First-principles data

HfNi2O6Ti (space group R3, #146), (0001)-plane biaxial strain: +0.8% by r2SCAN => net magnetization 0.40 μB/atom
Ni2PdPt (space group C2/m, #12) by PBE => net magnetization 0.51 μB/atom
Co8NbTa3 (space group R3m, #160), (0001)-plane biaxial strain: +3% by PBE => net magnetization 0.26 μB/atom
Fe2Si2O7 (space group C2/c) by PBE+U => net magnetization 0.00 μB/atom
CaHfO8V2 (space group I-4m2, #119) by r2SCAN => net magnetization 0.00 μB/atom
K2Mn8O17 (space group C2/m, #12) by PBE+U => net magnetization 0.89 μB/atom
CdCu2O4Zn (space group Pmm2, #25) by PBEsol => net magnetization 0.25 μB/atom
MoS4V (space group P-6m2, #187) by optB88-vdW => net magnetization 0.12 μB/atom
Co3LaSi (space group P4/nmm, #129) by PBE => net magnetization 0.00 μB/atom
Mn4Se3Te (space group Pmm2, #25) by LDA => net magnetization 0.00 μB/atom
O4TiV (space group Cmmm, #65) by optB88-vdW => net magnetization 0.17 μB/atom
lanthanum gadolinium oxide (space group P3m1, #156), (0001)-plane biaxial strain: +1% by PBE => net magnetization 1.40 μB/atom
FeO6SnSr2 (space group Fm-3m, #225) by HSE06 => net magnetization 0.40 μB/atom
Ag2CoKO3 (space group Pnma, #62) by r2SCAN => net magnetization 0.00 μB/atom
Cr3Te (space group Fm-3m) by PW91 (remark: doubtful) => net magnetization 0.00 μB/atom
calcium ruthenium trioxide (space group I4/mcm, #140) by WC => net magnetization 0.07 μB/atom
Fe8Co7Ni (space group P4/mmm) by PBE => net magnetization 2.23 μB/atom
nickel (space group Fm-3m, #225) by PBE+SOC => net magnetization 0.64 μB/atom [experiment: saturation moment per atom 0.62 μB (fcc)]
Co3FeMn2Ni6 (space group Pmm2, #25) by PBE => net magnetization 1.41 μB/atom
Bi3Eu (space group P4/mmm, #123) by optB88-vdW+U => net magnetization 0.00 μB/atom
Ag3Fe2Pd3 (space group P4mm, #99) by PBEsol => net magnetization 0.96 μB/atom
CrVO4-type PVO4 (space group Cmcm), -3.6% uniaxial strain along [100], other dimensions held by PW91 (remark: not the ground state) => net magnetization 0.33 μB/atom
Co8NbTi2W (space group Pmm2, #25) by r2SCAN (remark: doubtful) => net magnetization 0.94 μB/atom
BiFe2LaO6 (space group R3, #146), (0001)-plane biaxial strain: -1% by LDA => net magnetization 0.00 μB/atom
trimanganese tellurate (space group R-3, #148), (0001)-plane biaxial strain: +1% by PBE (remark: not the ground state) => net magnetization 1.50 μB/atom
chromium monoantimonide (space group P6_3/mmc, #194), using the CrAs cell parameters by PBEsol (remark: doubtful) => net magnetization 0.94 μB/atom
Co2CuNi (space group Pmm2, #25), [100], [001] shear strain component = +1.12% by PBEsol => net magnetization 1.00 μB/atom
BaV2O6 (space group C222) by PBE+U => net magnetization 0.00 μB/atom
V2Se5 (space group Cmmm) by LAK => net magnetization 0.08 μB/atom
H3Ru (space group R-3c, #167) by r2SCAN => net magnetization 0.22 μB/atom
Sc5FeN6 (space group P-3m1) by AM05 => net magnetization 0.08 μB/atom
Fe3NRh (space group Pm-3m, #221) by PBEsol => net magnetization 1.63 μB/atom [experiment: net moment 1.66 μB/atom (from the saturation magnetisation)]